Computed values

SevenNet-l3i5 (machine-learned potential) gives ordered Na₀.₅Li₀.₅Ta₀.₅Nb₀.₅O₃ in No. 5 an elastic Debye temperature of 293.1 K.
GGA-PBE gives ordered CoAl₀.₇₅Ga₀.₂₅ in No. 229 a density of 6.866 g/cm³, a mean distance to the nearest neighbour of 2.476 Å, a lattice constant a of 5.717 Å, a mean distance from Ga to its 8 nearest neighbours of 2.476 Å and a mean distance from Al to its 8 nearest neighbours of 2.476 Å.
PET-OMat-S (machine-learned potential) gives CuAgAl2S4 in I-4 a volume of 20.1 Å³ per atom.
PBEsol+U gives the point defect Ti_Ta (site 1 of 3) in ordered Ta₀.₇₅Nb₀.₂₅NO in No. 8 (site fraction 1/12) a net spin moment of the cell of 0.992 μB and a largest spin moment on one atom of 0.184 μB.
rev-vdW-DF2 predicts that an ultrathin sheet of GeBi₂Te₄ in No. 166 (thickness 1 layer) has an electron affinity of 4.38 eV.
GGA-PBE predicts that InGaAlP₃ in No. 156 has an elastic constant C13 of 36.25 GPa, an elastic constant C33 of 147.7 GPa and an elastic constant C44 of 36.36 GPa.
PET-OMAD-S (machine-learned potential) predicts that In₂GaSc₂AlN₆ in No. 8 has an energy of formation of -0.92 eV per atom.
GGA-PBE gives the (110) surface of TiIrSi2 in Pmc21 (8.9 Å film) a work function of 4.87 eV.
PW91 gives the point defect V_Sc× (site 3 of 3) in Sc₆InN₇ in No. 12 (42-atom host supercell, chemical potentials taken from the elemental phases) (remark: doubtful: it includes the strain energy of another functional's geometry) a defect formation energy of 9.06 eV.
GGA-PBE gives the point defect V_Cu× in gamma-TiCu in No. 129 (supercell of 32 atoms) a density of states within about 0.4 eV of the Fermi level of 0.649 states/eV per atom.
r2SCAN+SOC predicts that an ultrathin sheet of TiSnSe₄ in No. 10 (2 ML) (remark: doubtful: it includes the strain energy of another functional's geometry) has a cleavage energy of 0.02 J/m².
HSE06@PBE predicts that a sheet of BiSbS3 in Cm (2 layers) has a calculated smallest direct gap of 1.452 eV.
r²SCAN gives the (11-20) face of ScZnAlO₄ in No. 160 (8.0 Å thick layer) an ionization potential of 6.04 eV.
SCAN predicts that the point defect Ru_Os in RbOs₂O₆ in No. 141 (site fraction 1/8) (remark: doubtful: the average over energy may be far from the value at the Fermi level itself, and can even change the other way) has a density of states within about 0.4 eV of the Fermi level of 0.590 states/eV per atom.
GGA-PBEsol predicts that a neutral N vacancy (site 4 of 6) in Ga2AlN3 in P3m1 (48-atom cell) (remark: doubtful) has a net spin moment of the cell of 0.250 μB and a largest spin moment on one atom of 0.015 μB.
r²SCAN predicts that the (100) face of Sr-122 in No. 139 (6.0 Å thick layer) has a work function of 3.71 eV.
MACE-MPA-0 (machine-learned potential) gives the point defect I_Se in ordered Mg₀.₅Zn₀.₅S₀.₅Se₀.₅ in No. 25 (site fraction 1/8) a substitution energy of 0.78 eV.
PW91 predicts that an ultrathin sheet of NbWTe₃S (remark: doubtful) has a work function of 4.68 eV.
r2SCAN+D3(BJ) predicts that La₂GeBr₂ in No. 166 has a lattice constant a of 4.404 Å, a lattice constant c of 29.84 Å, a density of 5.071 g/cm³, a mean distance to the nearest neighbour of 3.074 Å and a mean spacing of the layers of 9.948 Å.
PET-OMat-S (machine-learned potential) gives Cs₄CdPb₃Br₁₂ in No. 229 an energy of formation of -1.42 eV per atom.
MACE-MPA-0 (machine-learned potential) predicts that Hf₂CN in No. 12 has a volume of 12.1 Å³ per atom.
GGA-PBEsol predicts that the (11-20) face of iron platinum in No. 166 (5.4 Å thick layer) has a net moment of 1.68 μB per atom.
vdW-DF-C09 predicts that perovskite BaZrS3 in Pnma has a calculated widest gap near the Fermi level of 0.642 eV and a calculated gap between filled and empty levels of 0.642 eV. In experiments on it, the band gap is 1.92 eV (single crystal, 295 K, band-to-band photoluminescence).
GGA-PBEsol predicts that Ge₂₃AsSi₈ in No. 156 has a lattice constant a of 7.963 Å and a lattice constant c of 12.93 Å.
GGA-PBE gives the (110) face of PtNiSi in No. 216 (7.8 Å thick layer) a surface energy of 1.47 J/m².
PET-OMat-S (machine-learned potential) gives a neutral C vacancy (site 1 of 6) in TiSi5C6 in P3m1 (48-atom cell, from the pure elements) a defect formation energy of 1.70 eV.
LDA+U predicts that MnAsPO₆ in No. 149 (remark: doubtful: it includes the strain energy of another functional's geometry) has an energy of mixing from MnP2O6 and MnAs2O6 in the P-31m structure of 13.47 meV/atom.
GGA-PBE predicts that the (110) face of zinc-blende ZnSe in No. 216 (8.0 Å thick layer) has an ionization potential of 5.69 eV. In experiments on it, the ionisation energy is 6.82 eV ((110) face).
HSE03 predicts that the point defect V_Br× (site 2 of 6) in lead bromide in No. 156 (supercell of 36 atoms) has a calculated widest gap near the Fermi level of 2.072 eV, a calculated gap between filled and empty levels of 0.442 eV, a net spin moment of the cell of 1 μB and a largest spin moment on one atom of 0.091 μB. In experiments on undoped PbBr2 (Pnma), the optical gap is 3.97 eV (8 K, polarized reflectance).
WC gives a (101) film of NiFe (about 8 Å thick) a density of states within about 0.2 eV of the Fermi level of 0.931 states/eV per atom, a spin polarisation near the Fermi level of -61.85 % and a largest spin moment on one atom of 2.779 μB.
rVV10 gives the point defect V_Te× (site 1 of 5) in ordered BiSbS₀.₅Te₂.₅ in No. 8 (30-atom host supercell, chemical potentials taken from the elemental phases) a defect formation energy of 1.41 eV.
AM05 predicts that the (11-20) face of Zr₄CN₃ in No. 166 (8.2 Å thick layer) has a density of states within about 0.2 eV of the Fermi level of 0.384 states/eV per atom.